r2SCAN run on (103) tetragonal TbNiRhAs2 surface [P4/nmm, No. 129], no spin finished: surface energy = 1.08 J/m²
r2SCAN run on rhombohedral Ba7In4HfTa4O24 [R3m, No. 160] finished: bulk modulus = 164 GPa
r2SCAN run on hexagonal Nb2FeAl3 [P63/mmc, No. 194] finished: shear modulus = 110 GPa, Young's modulus = 268 GPa
r2SCAN run on monoclinic SrY11Zn2S10 [C2/m, No. 12] finished: shear modulus = 51 GPa, Young's modulus = 127 GPa
r2SCAN run on Gd17Bi7O36 [P3m1] (remark: the magnetic order is undecided) finished: magnetic moment = 0.12 μB per atom
r2SCAN run on monoclinic Li2ScHfN3 [P21/m, No. 11] finished: energy above competing phases = 4 meV/atom
r2SCAN run on (310) orthorhombic CeHf2O6 surface [Pbcn, No. 60] finished: surface energy = 1.31 J/m²
r2SCAN run on hexagonal Re2Pt4N [P63/mmc, No. 194] finished: magnetic moment = 0.00 μB per atom
r²SCANh run on trigonal Mn13Ge2I24 [P-3, No. 147] finished: calculated band gap with spin-orbit coupling = 1.99 eV, density = 4.77 g/cm³, energy above competing phases = 106 meV/atom
r2SCAN run on tetragonal La5In3O [I4/mcm, No. 140] finished: magnetic moment = 0.00 μB per atom
r2SCAN run on Ta4Ru [I4/m] finished: formation energy = -0.26 eV per atom
r2SCAN run on (010) monoclinic Ti19N21 surface [Cm, No. 8] finished: work function = 3.17 eV
optB86b-vdW run on GeS [P63mc] finished: calculated excess of a free layer's least direct gap over its band gap = 0.21 eV, depth of a free layer's highest filled level below the vacuum's = 6.36 eV, step in the vacuum level across a free layer = 0.68 eV, calculated excess of a free layer's band gap over the crystal's = 2.32 eV, net moment of a free layer = 0 μB per nm²
r²SCAN+D4 run on SiS2 [P21/c] finished: volume = 23.7 Å³ per atom; vs experiment: SiS2 (I-42d): volume 21.34 Å³/atom (diffraction)
DD-RSH-CAM with spin-orbit coupling run on orthorhombic La2SiO4Te [Pbcm, No. 57] finished: calculated excess of the least direct gap over the band gap by DD-RSH-CAM = 0.00 eV
r2SCAN run on (511) orthorhombic ZrAl2 surface [Cmmm, No. 65] finished: surface energy = 1.77 J/m²